Task: estimate the HSE06 result for Bi1 Nb1 O6 Pb2 in R3, rhombohedral.
Answer: calculated minimum direct band gap 3.539 eV

Q: What does r²SCAN give for Ba1 Cu2 Ni1 in R3m, rhombohedral?
A: The density of states within about 0.2 eV of the Fermi energy is 0.547 states/eV per atom and the mean Fermi speed is 4.953 10⁵ m/s.

Task: estimate the PET-OMat-S (machine-learned potential) result for Hf1 O7 Si2 V1 in C2, monoclinic.
Answer: lowest zone-centre optic mode frequency (negative when imaginary) 135.9 1/cm

Task: estimate the LDA result for Ta4Si3Ge in C2/m.
Answer: calculated E_g 0.00 eV

Q: What does PET-MAD-S 1.6 (machine-learned potential) give for Ag1 Au2 Zn1 in P4/mmm, tetragonal?
A: The lowest zone-centre optic mode frequency (negative when imaginary) is 56.08 1/cm.

Task: estimate the r²SCAN result for Nb1 Ta5 in P4/mmm, tetragonal.
Answer: crystallographic density D_x 15.31 g/cc, mean nearest-neighbour distance 2.858 Å, cell length a 3.302 Å, c-axis length 9.926 Å and average of the 8 shortest interatomic distances from the Nb site 2.856 Å

Task: estimate the PBEsol result for ordered Ta₀.₅Nb₀.₅V₂ in F4̄3m, cubic (remark: doubtful: the average over energy may be far from the value at the Fermi level itself, and can even change the other way).
Answer: density of states within about 0.2 eV of the Fermi energy 1.509 states/eV per atom

Task: estimate the PET-OMAD-S (machine-learned potential) result for Al2 Ir1 Pt1 in Cmme, orthorhombic.
Answer: E_form -0.85 eV atom⁻¹

Task: estimate the r²SCAN result for Cl6 K3 Sc1 in R3̄, rhombohedral (+2.4% uniaxial strain along [0001], other dimensions held).
Answer: lowest zone-centre optic mode frequency (negative when imaginary) 56.10 1/cm

Q: What does M06 give for GeBi4Te7 in P-3m1 (-2% biaxial strain in the (0001) plane)?
A: The calculated minimum direct band gap is 1.857 eV.
Experimentally, unstrained GeBi4Te7 (P-3m1) has a band gap of 0.21 eV (electrical resistivity).

Q: What does r²SCAN give for 2H-GaSb?
A: The average volume per atom is 28.8 Å^3/atom.

Task: estimate the r2SCAN+D3(BJ)-ATM result for C15 TaV₂.
Answer: average volume per atom 14.8 Å^3/atom
In experiments on it, the volume is 15.29 Å³/atom (diffraction).

Q: What does OFR2 give for Co3 Cr1 in Pm3̄m, cubic?
A: The E_form is 0.08 eV atom⁻¹.

Task: estimate the N12-SX result for B1 Ga3 N1 Sb3 in Amm2, orthorhombic.
Answer: calculated E_g 0.00 eV

Q: What does PBEsol give for Ba2AgCuAs2 in P-6m2?
A: The density of states within about 0.2 eV of the Fermi energy is 0.083 states/eV per atom.

Q: What does HSE06 give for Al2 As1 N2 P2 Sb3 in Cm, monoclinic (on the lattice of In3Al2AsN2P2)?
A: The density of states within about 0.2 eV of the Fermi energy is 0.171 states/eV per atom.